Computed values

1. WSi₃O₈ (space group C2, #5), -2% strain applied along the [001] axis: PET-OMAD-S (machine-learned potential) volume 16.1 Å³/atom
2. Ba₈Sb₄OH₂ (space group I4/mmm, #139), +2.4% biaxial strain parallel to (001): PBEsol volume 34.7 Å³/atom
3. Rh₃Pb₂S₂ (space group R3̄m, #166), +1% biaxial strain parallel to (0001): MACE-MPA-0 (machine-learned potential) volume 19.7 Å³/atom
4. Ca₄P₂O (space group I4/mmm, #139): LDA volume 20.5 Å³/atom
5. Mg₃MnZn₂O₆ (space group P3m1, #156), P3m1-type order, 25% pairs of dissimilar atoms: SevenNet-0 (machine-learned potential) (remark: not the ground state) volume 12.6 Å³/atom
6. Ag2Se (space group Fm-3m): PET-OMAD-S (machine-learned potential) volume 20.7 Å³/atom [experiment: Ag2Se (P212121): volume 19.86 Å³/atom (290 K, diffraction)]
7. MgTl₂As₂ (space group R3̄m, #166): PET-MAD-S 1.6 (machine-learned potential) volume 26.2 Å³/atom
8. TaNbW₂C₂N₂ (space group Pmm2, #25), +4.5% biaxial strain parallel to (001): MACE-MPA-0 (machine-learned potential) volume 11.1 Å³/atom